In experiments on Sr3Ti2O7 (I4/mmm), the band gap is 3.44 eV (powder, 295 K, diffuse reflectance). With HSE06, we obtain for n = 2 Ruddlesden–Popper Sr3Ti2O7 a calculated bandgap of 3.45 eV. With PBEsol, we obtain for rhombohedral InGa4PBi4 in No. 160 a min. optical phonon freq. at Γ (imag. as negative) of 20.13 cm^-1. With PBEsol, we obtain for alpha-SnS ((010)-plane biaxial strain: -1.2%) (remark: doubtful: it relaxed to a cell whose proportions differ from the given one's by over 8%) an energy relative to the unstrained structure of 1.679 meV/atom and a mean in-plane normal stress in the tension-positive convention of -0.841 GPa. With PET-OMat-S (machine-learned potential), we obtain for tetragonal LuNi2Si2 in No. 139 (ε_[100] = -1%, uniaxial) (remark: without LO-TO splitting) a maximum zone-center phonon frequency (no LO-TO splitting) of 433 cm^-1. With r2SCAN+D3(BJ)-ATM, we obtain for rhombohedral Ba2BiSbO6 in No. 148 an ε∞ (isotropic average) of 4.891, a long-wavelength index of refraction (isotropic average) of 2.212 and a Δn (ne − no) of -0.032. With GW (G0W0@PBE), we obtain for Ba2H3Br in P-3m1 (+3% shear strain between [11-20] and [1-100]) a calculated minimum direct band gap of 3.865 eV. Calculations on tetragonal Y3Co2Ga in No. 123 with HSE03 yield an average volume per atom of 21.5 Å³ per atom. Calculations on hexagonal Sc3PtGa5 in No. 189 with LDA yield an average DOS within approximately ±0.2 eV of the Fermi level of 0.253 states/eV per atom. With HSE06, we obtain for Rb2S in Fm-3m (on the lattice of K2S) a calculated bandgap of 3.21 eV. With PBEsol, we obtain for double perovskite Sr2AlTaO6 in Fm-3m (remark: without LO-TO splitting) a maximum zone-center phonon frequency (no LO-TO splitting) of 859 cm^-1. With LDA, we obtain for tetragonal ordered YOBr0.5I0.5 in No. 99 (remark: without LO-TO splitting) a maximum zone-center phonon frequency (no LO-TO splitting) of 541 cm^-1. Calculations on rhombohedral Cd4SnSe3Te2 in No. 160 (constrained to the Pb4SnSe3Te2 lattice) with PBEsol (remark: doubtful: a control may not isolate what it is meant to, or may not be quite as described; without LO-TO splitting) yield a maximum zone-center phonon frequency (no LO-TO splitting) of 143 cm^-1. Experimentally, Mg2GeO4 (spinel, Fd-3m) has an optical gap of 5.1 eV (film, spectroscopic ellipsometry). With r²SCAN, we obtain for tetragonal Mg2GeO4 in No. 121 a calculated minimum direct band gap of 4.501 eV. With r²SCAN, we obtain for tetragonal ordered Ga0.2Al0.8As in No. 119 a length of lattice vector a of 4.016 Å, a lattice parameter c of 28.33 Å, a crystal density of 4.014 g cm⁻³ and an average nearest-neighbor distance of 2.456 Å. Calculations on orthorhombic RbBa2TaO5 in No. 71 ((010)-plane biaxial strain: -1.6%) with r2SCANh yield a calculated bandgap of 4.67 eV. Calculations on vacancy-ordered double perovskite Cs2HfBr6 in No. 225 with HISS yield an average volume per atom of 37.3 Å³ per atom.